1. fcc palladium, (110) surface plane, 5.6 Å thick layer: DFT (PBE) mean distance to the nearest neighbour 2.729 Å, distance between the film's outermost nuclei 4.033 Å, shortest distance between two atoms 2.729 Å
2. CoPd2Ni2 (I4mm, no. 107), (110) surface plane, 7.4 Å thick layer: DFT (PBEsol) net moment 0.82 μB per atom
3. MgCNi3 (Pm-3m), neutral C vacancy, 35-atom cell: DFT (PBE) (remark: doubtful) net spin moment of the cell 2.486 μB
4. HfTiS2Se2 (Pm, no. 6), neutral Se(S) (next to 2 Hf and 1 Ti), 24-site supercell: r²SCAN+D3(BJ) (remark: doubtful: the average over energy may be far from the value at the Fermi level itself, and can even change the other way) density of states within about 0.4 eV of the Fermi level 0.108 states/eV per atom
5. rock-salt AgCl (Fm-3m), (001) surface, 10.9 Å film: DFT-LDA ionization potential 5.70 eV [observed: AgCl (Fm-3m): ionisation energy 6 eV (photoemission threshold)]
6. Ga3AlN3As (P3m1), neutral Ga-on-As antisite, 32-atom cell: DFT (PBE) density of states within about 0.4 eV of the Fermi level 0.112 states/eV per atom
7. β-YPS, (110) surface plane, 10.7 Å thick layer: DFT (PBEsol) electron affinity 2.10 eV
8. delafossite silver nickel oxide (R-3m, no. 166), Ge(Ni), 25% Ge doping: DFT-LDA density of states within about 0.4 eV of the Fermi level 0.641 states/eV per atom, net spin moment of the cell 0.000 μB, largest spin moment on one atom 0.000 μB
9. double perovskite strontium magnesium tungstate (I4/m, no. 87), (100) surface plane, 11.1 Å thick layer: DFT (PBEsol) calculated band gap 1.88 eV [observed: bulk Sr2MgWO6 (I4/m): optical gap 3.6 eV (onset of absorption, approximate)]
10. Cd2HgS2Te (P3m1, no. 156), (11-20) surface plane, 6.4 Å thick layer: PET-OMAD-S (machine-learned potential) surface energy 0.28 J/m²
11. rock-salt ZrN (Fm-3m): DFT-LDA density of states within about 0.4 eV of the Fermi level 0.316 states/eV per atom
12. SnSi2Ge3 (I-4m2): GLLB-SC hole mass (harmonic mean over directions) 0.073 m_e
13. TiCoNi2Al2 (Amm2, no. 38), (010) surface plane, 6.2 Å thick layer: EAM (force field) surface energy 1.36 J/m²
14. bcc molybdenum, neutral V(Mo), 32-atom simulation cell, with respect to the elemental phases: spline MEAM (force field) defect formation energy 3.00 eV [observed: Mo (Im-3m): vacancy formation energy 3 eV (by positron annihilation)]
15. chalcopyrite CuInSe2 (I-42d), (110) surface, 4.1 Å film: DFT (PBE) electron affinity 4.10 eV [observed: CuInSe2 (chalcopyrite, I-42d): electron affinity 4.7 eV]
16. zinc-blende TlBi, (110) surface plane, 19.4 Å thick layer: r²SCAN+SOC (remark: doubtful: the cells may differ in a second way, such as a distortion that only some of them made, so their differences needn't come from the stated change) density of states within about 0.2 eV of the Fermi level 0.176 states/eV per atom
17. AlInGa2As4 (Pm, no. 6): DFT (PBE) density 4.815 g/cm³, mean distance to the nearest neighbour 2.502 Å, mean distance from In to its 4 nearest neighbours 2.634 Å, mean distance from Al to its 4 nearest neighbours 2.482 Å
18. MoSSe (C2/m), sheet, 2 layers: HSE06@PBE ionization potential 5.37 eV
19. cinnabar cadmium(II) telluride (P3121, no. 152), Sb(Te), 1/12 substitution: PBE+D3(BJ) (remark: doubtful) substitution energy 1.51 eV
20. O1-nickel(IV) oxide (P-3m1, no. 164): DFT-LDA mean electron mass 0.79 electron masses
21. elemental manganese (Fm-3m, no. 225), (110) surface plane, 5.0 Å thick layer: WC (remark: doubtful) work function 4.48 eV [observed: Mn (I-43m): work function 3.8 eV (photoelectric)]
22. MoRu (P-6m2, no. 187), (11-20) surface plane, 9.6 Å thick layer: DFT (PBEsol) density of states within about 0.2 eV of the Fermi level 0.998 states/eV per atom
23. BaSr2O3 (P-3m1, no. 164), (10-10) surface plane, 6.4 Å thick layer: DFT (PBEsol) mean distance to the nearest neighbour 2.329 Å, distance between the film's outermost nuclei 5.120 Å, shortest distance between two atoms 2.284 Å
24. ZrSnS4 (P2/m, no. 10), free-standing 2D crystal, thickness of 2 layers: B3LYP ionization potential 7.40 eV
25. HfTi2GeO8 (P2/m, no. 10), neutral V(O) (next to 1 Hf and 2 Ti), 24-site supercell: DFT (PBE) calculated widest gap near the Fermi level 1.842 eV, calculated gap between filled and empty levels 0.133 eV
26. Cd5S2SeTe2 (Cm), P substituting for S (site 2 of 2), 1 in 6: DFT (PBEsol) substitution energy 1.66 eV
27. MgZnO2 (Cm, no. 8), (010) surface plane, 6.6 Å thick layer: HSE06@PBE ionization potential 7.20 eV
28. Nb2N3 (P-3m1), (10-10) surface, 10.4 Å film: DFT (r2SCAN) density of states within about 0.2 eV of the Fermi level 0.298 states/eV per atom
29. Cd2SSe (R3m), neutral S vacancy (site 1 of 2), 32-atom cell: HSE06@PBE calculated widest gap near the Fermi level 1.742 eV, calculated gap between filled and empty levels 1.742 eV
30. W2Mo (Fmmm, no. 69), (001) surface plane, 6.7 Å thick layer: PW91+SOC density of states within about 0.2 eV of the Fermi level 0.930 states/eV per atom
31. Ga2SeS (R3m, no. 160), free-standing 2D crystal, 1 monolayer: DFT-LDA calculated band gap 2.07 eV
32. GaBP2 (R3m, no. 160), Si(B), +1% (0001) biaxial strain ({111} of the parent cubic lattice), 25% Si-doped: DFT (PBE) calculated widest gap near the Fermi level 0.253 eV, calculated gap between filled and empty levels 0.000 eV